First-principles data

| compound | space group | method | remark | result | experimental value |
|---|---|---|---|---|---|
| ScMnRh4Sb2 | R-3m | DFT (r2SCAN) | - | site magnetic moment (max.) 3.94 μ_B; magnetic polarization J 0.00 T; abs(P(EF)) 0.0 %; energetic preference for ferromagnetism over the lowest-lying alternative ordering -5 meV per magnetic atom | - |
| Na2CrMoS4 | P2/c | DFT (r2SCAN) | - | formation enthalpy -1.14 eV atom⁻¹ | - |
| LuHfPt4Sn2 | P6_3/mmc | DFT (r2SCAN) | - | density 15.06 g cm⁻³; energy relative to competing phases 77 meV/atom; atomization energy per atom 5.93 eV atom⁻¹; N(EF) 0.27 per eV per atom | - |
| Li2PtAl | Fm-3m | DFT (r2SCAN) | - | calculated E_gap 0.00 eV | - |
| CeCrOsO6 | P312 | r²SCAN with spin-orbit coupling, self-consistent | - | magnetic anisotropy constant K (r²SCAN, self-consistent) 4.90 MJ/m³; E_MCA per magnetic atom (self-consistent r2SCAN+SOC) 1.696 meV | - |
| Na2MgSi | P6_3/mmc | DFT (r2SCAN) | - | density 1.74 g cm⁻³; atomization energy per atom 2.22 eV atom⁻¹ | - |
| CeMnAsO | P4/nmm | DFT (r2SCAN) | - | transport spin polarization for the optimal current direction 0.0 %; maximal altermagnetic spin-splitting energy 0.00 eV; mean altermagnetic band splitting 0.000 eV | - |
| Li2Mn3S4 | I-42m | DFT-PBE | - | net magnetic moment μ 0.00 μ_B/atom | - |
| CsCaAs | P4/nmm | G0W0 with the Bethe-Salpeter equation (from r²SCAN) | - | energy of the lowest-lying direct excitonic state at the G₀W₀+BSE level 2.41 eV; calculated exciton binding energy included in the optical gap 0.38 eV | - |
| K2Y2ZnO5 | P3m1 | hybrid DFT (HSE06) | - | calculated E_gap 4.08 eV | - |
| NaBaAs | P63/mmc | HSEsol | - | volume per atom 29.3 A^3/atom | - |
| orthorhombic perovskite strontium hafnate | Pnma | hybrid DFT (HSE06) | - | calculated min. direct gap 5.87 eV | SrHfO3 (Pnma): band gap 6.1 eV (film, spectroscopic ellipsometry) |
| double perovskite Ca2FeReO6 | - | DFT-PBE | - | formation enthalpy -2.14 eV atom⁻¹ | - |
| CsAu2Sb | R-3m | DFT (r2SCAN) | - | net magnetic moment μ 0.00 μ_B/atom | - |
| Mg4OTe3 | P-43m | DFT-PBE | - | net magnetic moment μ 0.00 μ_B/atom | - |
| EuAlF5 | C2/c | DFT (r2SCAN) | the magnetic order is undecided | net magnetic moment μ 1.00 μ_B/atom | - |